Calculated properties

| crystal | symmetry | system | theory | remark | result | experimental value |
|---|---|---|---|---|---|---|
| perovskite CaMoO3 | - | - | HSE06 | - | calculated energy band gap 1.20 eV | - |
| zirconium(IV) chloride (ZrCl4) | P2/c | - | optB86b-vdW | - | binding energy Eb between chains 174 meV/Å; energy of the isolated chain relative to the most stable bulk phase 174 meV/Å | - |
| CoTi2O5 | Cmcm | - | r²SCAN+U | - | bulk modulus K 188 GPa | - |
| Cd3Ga2S6 | R3 | - | HSE06 | - | calculated Eg (direct) 2.68 eV | - |
| Ba3Br4Cl2 | P1 | - | diffusion Monte Carlo on cohesion (with LDA's fixed nodes, against r²SCAN) | - | cohesive energy correction ΔE_coh from diffusion quantum Monte Carlo 0.04 eV atom⁻¹ | - |
| Zr2Zn2Al | I4/mmm | - | r²SCAN | - | D_calc 6.37 g cm⁻³; energy relative to the most stable decomposition products 91 meV atom⁻¹; crystal binding energy relative to isolated atoms 3.94 eV atom⁻¹; Fermi-level density of states 0.51 per eV per atom | - |
| tetragonal spinel magnesium manganite | - | - | r²SCAN | - | average volume per atom 10.8 Å³/atom | volume = 10.88 Å³/atom (diffraction) |
| La4Mg3Ni2 | P2/m | - | r²SCAN | - | modulus of rigidity (G) 14 GPa; modulus of elasticity in tension 37 GPa | - |
| MgCdTe2 | P-4m2 | - | HSE06 | - | calculated Eg (direct) 2.37 eV | - |
| LaZn3Al | I4mm | - | r²SCAN | - | average volume per atom 19.7 Å³/atom | - |
| ZnAlPS | Pmm2 | - | r²SCAN | - | D_calc 3.22 g cm⁻³; crystal binding energy relative to isolated atoms 3.69 eV atom⁻¹ | - |
| Mg2ZnAs2 | P3m1 | - | r²SCAN | - | D_calc 4.39 g cm⁻³; energy relative to the most stable decomposition products 8 meV atom⁻¹; crystal binding energy relative to isolated atoms 2.73 eV atom⁻¹ | - |
| AgIn3As2S2 | P-4m2 | - | r²SCAN+rVV10 | - | modulus of rigidity (G) 19 GPa; modulus of elasticity in tension 53 GPa | - |
| β-iron disilicide(110) surface | - | spin-unpolarized | r²SCAN | - | specific surface energy 1.91 J/m^2 | - |
| Y2FeRh3(10-12) surface | P6_3/mmc | - | r²SCAN | - | WF 3.24 eV | - |
| CrTa2S6 | P-31m | - | r²SCAN | - | bulk modulus K 83 GPa | - |
| ZrMn6GaGe5 | P-6m2 | - | r²SCAN | - | maximum atomic magnetic moment μ_max 2.46 μ_B; volume magnetization μ0M 0.00 T; Fermi-level spin polarization magnitude 0.00 %; energy of the lowest non-ferromagnetic order relative to the ferromagnetic state -5 meV per magnetic atom | - |
| FeO | C2/c | - | r²SCAN+U+rVV10 | - | magnetization M 0.00 μB/atom | - |
| TlFeO3 | Pnma | - | r²SCAN+U | - | average volume per atom 11.4 Å³/atom | volume = 11.28 Å³/atom (diffraction) |
| KSi3As3 | Pbam | - | r²SCAN | - | average volume per atom 25.6 Å³/atom | - |
| SrY2F8(201) surface | C2/m | - | r²SCAN | - | specific surface energy 0.47 J/m^2 | - |
| scheelite-type BaWO4 | I41/a | - | derived from G0W0@HSE06 | - | G₀W₀ quasiparticle gap opening relative to HSE06 1.35 eV | - |
| In2GaS | R-3m | - | r²SCAN+rVV10 | - | D_calc 6.18 g cm⁻³; crystal binding energy relative to isolated atoms 3.12 eV atom⁻¹; Fermi-level density of states 0.322 per eV per atom | - |
| Zn3SeS2 | Cc | - | the RPA on the bulk modulus (on r²SCAN's orbitals) | - | bulk modulus K calculated within the RPA 74.3 GPa | - |
| LiCaFeN2 | P2_1/c | - | r²SCAN | - | average volume per atom 11.5 Å³/atom | - |
| lithium niobite (LiNbO2) | - | - | r²SCAN's bands and phonons, by Fröhlich's formula | - | larger of the electron and hole Fröhlich coupling constants, using r2SCAN phonons 1.4 | - |
| Co2Sn3Se3 | R-3 | (01-12) surface, no spin | r²SCAN | may be polar | specific surface energy 0.98 J/m^2 | - |
| Mn5(TeO3)4Cl2 | P2_1/c | - | r²SCAN+U+rVV10 | - | calculated Eg (direct) 2.89 eV | - |
| Ca2LaSbO6 | P2_1 | spin-unpolarized | r²SCAN | - | formation energy from the elements -2.92 eV atom⁻¹ | - |
| Bi12SnO20 | I23 | - | r²SCAN | - | average volume per atom 16.4 Å³/atom | - |
| half-Heusler ZrPtSn | - | - | HSE06 | - | magnetization M 0.00 μB/atom | - |
| tetrafluoromethane (CF4) | C2/c | - | r²SCAN+rVV10 | - | calculated energy band gap 10.50 eV | - |